At the r2SCAN level, cubic AlMnNi6 in No. 225 shows a volume of 11.1 Å³/atom.
According to r2SCAN, PrFeB4 in Pbam has a volume of 10.6 Å³/atom.
According to r²SCAN+D4, orthorhombic Cl3Y in No. 63 has a volume of 24.1 Å³/atom. Experiment gives Cl3Y (C2/m) a volume of 31.05 Å³/atom (diffraction).
At the r²SCAN+rVV10 level, zinc-blende BN shows a volume of 5.9 Å³/atom. Measurements on BN (F-43m) find a volume of 5.91 Å³/atom (diffraction).
According to r2SCAN, NaScHfO4 in Pnma has a volume of 12.1 Å³/atom.
At the r2SCAN level, tetragonal ordered In0.5Al0.5Se in No. 140 shows a volume of 26.0 Å³/atom.
At the r²SCAN+U level, perovskite MoNaO3 shows a volume of 11.7 Å³/atom.
At the r²SCAN+rVV10 level, rhombohedral As2S6Ti3 in No. 166 shows a volume of 19.9 Å³/atom.